compound; space group; system; experiment; method; computed band gap Eg [eV]
ordered InSe0.5S0.5; P6_3mc; -; -; LAK; 1.36
Na2FeO4; Cmcm; FM; -; hybrid DFT (HSE06); 2.75
ordered Ba0.5Ca0.5NbO3; P4/mmm; [100] axis strained uniaxially by +1.5%; -; DFT (PBEsol); 0.00
hexagonal diamond Si; -; -; band gap = 1.2 eV (4-layer polytype, optical transmission); HSE06@PBE; 0.97
8H-ZnS; -; -1% equibiaxial strain in (0001); unstrained ZnS (8H, P63mc): band gap = 3.83 eV; DFT (LDA); 2.42
TiSi2O6; C2; -; -; PBE0; 6.62
shandite-type Ni3Sn2S2; R-3m; +3% equibiaxial strain in (11-20); unstrained Ni3Sn2S2 (R-3m): band gap = 0 eV (metallic, no gap); vdW-DF2; 0.00
NaTaSe3; R3c; -; -; hybrid DFT (HSE06); 1.09